Measurements on unstrained BaFBr (P4/nmm) find a band gap of 8.3 eV (excitation spectrum threshold). We ran DFT (PBEsol) on BaFBr (space group P4/nmm) (on the lattice of BaFCl) and found that its theoretical E_g (direct) is 4.471 eV.
As measured, unstrained MgSnN2 (alloy, Fm-3m) has a band gap of 2.3 eV. When magnesium tin nitride (MgSnN2) (space group R3m, No. 160) (cell parameters taken from MgGeN2) is calculated with hybrid DFT (HSE06), the theoretical E_g (direct) is 1.460 eV.
In experiments on Rh (Fm-3m), the longitudinal speed of sound is 6190 m/s (fcc, 293 K), the transverse speed of sound is 3470 m/s and the Debye temperature is 480 K (fcc). We ran CHGNet 0.3.0 (machine-learned potential) on rhodium (Rh) and found that its longitudinal wave velocity of the polycrystalline aggregate is 5.012 km/s, its aggregate shear-wave velocity V_S is 2.159 km/s and its Θ_D (elastic) is 299.7 K.
When magnesium sulfide (MgS) (space group P6_3mc, No. 186) is calculated with WC, the theoretical E_g (direct) is 3.303 eV.